DFT results

SevenNet-0 (machine-learned potential) predicts that orthorhombic ordered Ga0.75Al0.25P0.5Sb0.5 [Cmm2] (remark: without LO-TO splitting) has a top zone-centre optical mode of 367 1/cm.
Measurements on MgLiVO4 (Cmcm) find a = 5.628, b = 8.612, c = 6.238 Å (293 K, diffraction, on the paper's own axes). r2SCAN meta-GGA gives orthorhombic MgLiVO4 [Cmcm] a mass density of 3.241 g/cm^3, a mean NN distance of 1.790 Å, a unit-cell parameter a of 5.625 Å, a b-axis length of 8.569 Å, a cell parameter along the c axis of 6.215 Å and an average distance from Li to its 4 nearest neighbors of 2.003 Å.
r2SCAN meta-GGA predicts that orthorhombic MgSn2S2Se [Immm] has a volume per atom of 23.4 Å³/atom.
HSE06 hybrid DFT gives orthorhombic HfVTi2N4 [Pmmm] (remark: doubtful: it includes the strain energy of another functional's geometry) a formation energy per atom of -1.59 eV/atom.
HSE03 predicts that monoclinic TiV2C2N [C2] has a DOS within ~0.4 eV of EF of 0.428 states/eV per atom and a Ti3C2N–V3C2N mixing energy (Immm endmembers as reference) of 19.11 meV/atom.
Measurements on Ge0.3Si0.7 (alloy, amorphous) find an optical gap of 1.5 eV (film, hydrogenated (a-Si1-xGex:H)). HSE06 hybrid DFT gives rhombohedral ordered Ge0.3Si0.7 [R3m] ((0001) plane strained biaxially by +1.5%, remaining dimensions unchanged) a computed electronic band gap of 1.03 eV.
PET-OMat-S (machine-learned potential) predicts that rhombohedral Mg4Rh3Ir [R-3m] has a G_VRH of 58.13 GPa, a VRH Young's modulus of 150.0 GPa, an elastic stiffness c11 of 209.9 GPa, an elastic stiffness c12 of 81.10 GPa, an elastic stiffness c13 of 66.77 GPa and an elastic stiffness c33 of 223.7 GPa.
DFT (PBEsol) gives tetragonal Sr2InO3Cl [P4/nmm] (fixed Ba2InO3Cl cell) (remark: without LO-TO splitting) a top zone-centre optical mode of 608 1/cm.